{"formula": "kesterite AgCuZnSnSe4", "case": "Hf incorporated on the Sn sublattice, 1 in every 4 substituted", "xc": "r2SCANh", "theoretical largest Eg near the Fermi energy [eV]": 1.055, "theoretical HOMO-LUMO energy gap ΔEHL [eV]": 1.055, "observed": "AgCuZnSnSe4 (alloy, I-4): band gap 1.12 eV (film)"}
{"formula": "orthorhombic CBTSe", "sg": "No. 40", "case": "Ga incorporated on the Sn sublattice, 1 in every 4 substituted", "xc": "DFT-PBEsol", "theoretical largest Eg near the Fermi energy [eV]": 0.584, "theoretical HOMO-LUMO energy gap ΔEHL [eV]": 0.000, "observed": "undoped BaCu2SnSe4 (Ama2): band gap 1.72 eV (powder)"}
{"formula": "rhombohedral Cs1 F3 In1", "sg": "No. 148", "case": "neutral He interstitial, 30 atoms/cell", "xc": "B3LYP", "theoretical largest Eg near the Fermi energy [eV]": 4.525, "theoretical HOMO-LUMO energy gap ΔEHL [eV]": 4.525}
{"formula": "trigonal Er1 O9 Y5", "sg": "No. 157", "case": "dopant pair: middle", "xc": "HISS", "remark": "doubtful", "theoretical largest Eg near the Fermi energy [eV]": 6.582, "theoretical HOMO-LUMO energy gap ΔEHL [eV]": 6.582}
{"formula": "monoclinic Ge5 Se2 Sn2 Te5", "sg": "No. 8", "xc": "CAM-B3LYP+SOC", "theoretical largest Eg near the Fermi energy [eV]": 2.419, "theoretical HOMO-LUMO energy gap ΔEHL [eV]": 2.419}
{"formula": "wurtz-stannite AgCd2GaS4", "case": "Au incorporated on the Ag sublattice, 1 in every 4 substituted", "xc": "DFT-PBEsol", "theoretical largest Eg near the Fermi energy [eV]": 1.072, "theoretical HOMO-LUMO energy gap ΔEHL [eV]": 1.072, "observed": "undoped AgCd2GaS4 (Pmn21): band gap 2.28 eV (single crystal, 297 K, optical absorption edge)"}
{"formula": "TiSiC2", "sg": "P63mc", "xc": "DFT (r2SCAN)", "theoretical largest Eg near the Fermi energy [eV]": 1.447, "theoretical HOMO-LUMO energy gap ΔEHL [eV]": 1.447}
{"formula": "rhombohedral As4 In7 Sb3", "sg": "No. 146", "case": "Ge incorporated on the As sublattice (site 2 of 2), 1 in every 8 substituted", "xc": "hybrid DFT (HSE06)", "theoretical largest Eg near the Fermi energy [eV]": 0.202, "theoretical HOMO-LUMO energy gap ΔEHL [eV]": 0.000}
{"formula": "monoclinic Ca1 K2 O4 Sn1", "sg": "No. 10", "case": "F incorporated on the O sublattice (next to 1 Ca and 2 Sn), 1 in every 16 substituted", "xc": "hybrid DFT (HSE06)", "theoretical largest Eg near the Fermi energy [eV]": 3.206, "theoretical HOMO-LUMO energy gap ΔEHL [eV]": 0.000}
{"formula": "triclinic Fe1 Li1 O3", "sg": "No. 1", "case": "Co incorporated on the Fe sublattice (site 2 of 2), 1 in every 6 substituted", "xc": "DFT (r2SCAN)", "remark": "not the ground state", "theoretical largest Eg near the Fermi energy [eV]": 0.423, "theoretical HOMO-LUMO energy gap ΔEHL [eV]": 0.423}
{"formula": "CuAlSSe", "sg": "Cc", "case": "P substituting for S, 1 in 10", "xc": "TM", "theoretical largest Eg near the Fermi energy [eV]": 1.578, "theoretical HOMO-LUMO energy gap ΔEHL [eV]": 0.000}
{"formula": "hexagonal lanthanum bromide", "xc": "HSE12s", "theoretical largest Eg near the Fermi energy [eV]": 4.682, "theoretical HOMO-LUMO energy gap ΔEHL [eV]": 4.682, "observed": "band gap 5.9 eV"}
{"formula": "orthorhombic In1 N2 Sc1", "sg": "No. 47", "case": "neutral N vacancy (next to 6 Sc), 24 atoms/cell", "xc": "hybrid DFT (HSE06)", "theoretical largest Eg near the Fermi energy [eV]": 1.213, "theoretical HOMO-LUMO energy gap ΔEHL [eV]": 0.000}
{"formula": "hexagonal Br1 F2 Na1", "sg": "No. 194", "case": "Cl incorporated on the Br sublattice, 1 in every 8 substituted", "xc": "HLE17", "theoretical largest Eg near the Fermi energy [eV]": 2.335, "theoretical HOMO-LUMO energy gap ΔEHL [eV]": 2.335}
{"formula": "monoclinic Mg3 S7 Zn4", "sg": "No. 8", "xc": "DD-r2SCANH", "theoretical largest Eg near the Fermi energy [eV]": 4.612, "theoretical HOMO-LUMO energy gap ΔEHL [eV]": 4.612}
{"formula": "Pb4Sn3S6Se", "sg": "Cm", "case": "Cd substituting for Pb (site 1 of 4), 1 in 12", "xc": "optB88-vdW", "theoretical largest Eg near the Fermi energy [eV]": 0.570, "theoretical HOMO-LUMO energy gap ΔEHL [eV]": 0.570}
{"formula": "W2CrTeO12", "sg": "P1", "case": "neutral W vacancy (5-fold site), 32-atom cell", "xc": "hybrid DFT (HSE06)", "theoretical largest Eg near the Fermi energy [eV]": 2.446, "theoretical HOMO-LUMO energy gap ΔEHL [eV]": 2.446, "net spin magnetization integrated over the cell [μ_B]": 6, "maximum local spin moment [μ_B]": 1.745}
{"formula": "monoclinic Ba2 Mn1 O3", "sg": "No. 15", "xc": "HISS", "remark": "not the ground state", "theoretical largest Eg near the Fermi energy [eV]": 3.427, "theoretical HOMO-LUMO energy gap ΔEHL [eV]": 3.427, "maximum local spin moment [μ_B]": 4.178}
{"formula": "tetragonal As4 Ni4 Ti3", "sg": "No. 121", "xc": "DD-RSH-CAM", "theoretical largest Eg near the Fermi energy [eV]": 0.773, "theoretical HOMO-LUMO energy gap ΔEHL [eV]": 0.773}
{"formula": "tetragonal O4 Sn2 Ti1", "sg": "No. 135", "case": "Mn incorporated on the Sn sublattice, 1 in every 8 substituted", "xc": "hybrid DFT (HSE06)", "theoretical largest Eg near the Fermi energy [eV]": 2.055, "theoretical HOMO-LUMO energy gap ΔEHL [eV]": 2.055, "net spin magnetization integrated over the cell [μ_B]": 5, "maximum local spin moment [μ_B]": 4.175, "observed": "undoped O4 Sn2 Ti1 (P42/mbc): band gap 1.5 eV (powder, surface photovoltage spectroscopy)"}
{"formula": "Al3As2Sb", "sg": "P1", "xc": "PBEsol+D3(BJ)", "theoretical largest Eg near the Fermi energy [eV]": 0.942, "theoretical HOMO-LUMO energy gap ΔEHL [eV]": 0.942}
{"formula": "rock-salt MgSe", "sg": "Fm-3m", "xc": "PBEsol+SOC", "theoretical largest Eg near the Fermi energy [eV]": 1.607, "theoretical HOMO-LUMO energy gap ΔEHL [eV]": 1.607, "observed": "MgSe (zincblende, F-43m): band gap 4.0 eV"}
{"formula": "orthorhombic beryllium silicon nitride", "case": "Cl incorporated on the N sublattice (site 1 of 2), x_Cl = 6.25%", "xc": "DFT (LDA)", "theoretical largest Eg near the Fermi energy [eV]": 2.461, "theoretical HOMO-LUMO energy gap ΔEHL [eV]": 1.607}
{"formula": "tetragonal Cd1 Li1 P1 Se4", "sg": "No. 82", "xc": "r2SCAN50", "theoretical largest Eg near the Fermi energy [eV]": 5.283, "theoretical HOMO-LUMO energy gap ΔEHL [eV]": 5.283}